DFT results

Q: What does RPBE give for a (100)-oriented FeNiB2 surface in Pmn21 (slab thickness = 4.6 Å) (remark: doubtful: it includes the strain energy of another functional's geometry)?
A: The surface energy is 2.8 J/m2.

Task: estimate the LDA+U result for a neutral missing vanadium atom in Li2ZnVO4 in P-6m2 (cell size N_atoms = 32).
Answer: total spin magnetic moment of the cell 0.001 μB and maximum spin magnetic moment on a single atom 0.001 μB

Q: What does r2SCAN+D3(BJ)-ATM give for perovskite LaScO3?
A: The atomic volume is 13 Å3/atom.
Experimentally, LaScO3 (Pnma) has a volume of 13.31 Å³/atom (diffraction).

Task: estimate the PBEsol result for the (010) surface of Ga2AlP2As in Cm (7.8 Å film).
Answer: conduction band minimum below the vacuum level 4.3 eV

Q: What does LDA give for a two-dimensional (2D) nanosheet of HfTe2 in P-3m1 (number of layers: 2)?
A: The vacuum work function is 5.0 eV.

Task: estimate the r2SCAN result for the (100) surface of AgCuIn2S4 in I-4 (11.2 Å film) (remark: doubtful: it includes the strain energy of another functional's geometry).
Answer: surface energy 0.9 J/m2

Q: What does PBEsol give for germanium at the gallium position (site 3 of 4) in Ga4Al3Sb7 in Cm (sublattice concentration 1/12)?
A: The theoretical energy separation between the highest filled and lowest empty states is 0.000 eV.

Q: What does r2SCAN give for a (10-10)-oriented TiWGe surface in P-62m (slab thickness = 18.2 Å)?
A: The theoretical bandgap energy is 0.0 eV.

Q: What does r2SCAN+rVV10 give for a (010)-oriented Sn2GeSi surface in Cm (slab thickness = 5.5 Å)?
A: The vacuum work function is 4.4 eV.

Task: estimate the PBE result for RuNiSi4 in P4/mmm.
Answer: theoretical bandgap energy 0.0 eV

Task: estimate the PBE result for a (001)-oriented cubic TaC surface (slab thickness = 4.5 Å).
Answer: average nearest-neighbour interatomic distance 2.158 Å, film thickness (nucleus to nucleus) 2.288 Å and closest atom–atom distance 2.158 Å

Task: estimate the PBEsol result for a sheet of W2MoReSeS7 (remark: doubtful).
Answer: mean density of states in a window of roughly ±0.4 eV centred on EF 0.345 states/eV per atom and spin polarization near EF 22.22 %

Task: estimate the PBEsol result for silicon at the antimony position (site 2 of 2) in a sheet of BiSb3O4Br4 (sublattice concentration 1/6) (remark: doubtful).
Answer: total spin magnetic moment of the cell 0.333 μB and maximum spin magnetic moment on a single atom 0.034 μB

Q: What does HSE03 give for a neutral missing sulfur atom (site 3 of 3) in Zr2S3Se in P3m1 (cell size N_atoms = 54)?
A: The theoretical largest eigenvalue gap in the neighborhood of the Fermi level is 1.201 eV and the theoretical energy separation between the highest filled and lowest empty states is 0.028 eV.

Task: estimate the PBEsol result for antimony at the silicon position in SrSiO3 in Pm-3m (sublattice concentration 1/8) (remark: doubtful).
Answer: total spin magnetic moment of the cell 0.480 μB and maximum spin magnetic moment on a single atom 0.153 μB

Task: estimate the LDA result for I substituting for Se (site 2 of 3) in ZrPt2Se6 in P-3m1 (1 in 24).
Answer: mean density of states in a window of roughly ±0.4 eV centred on EF 0.291 states/eV per atom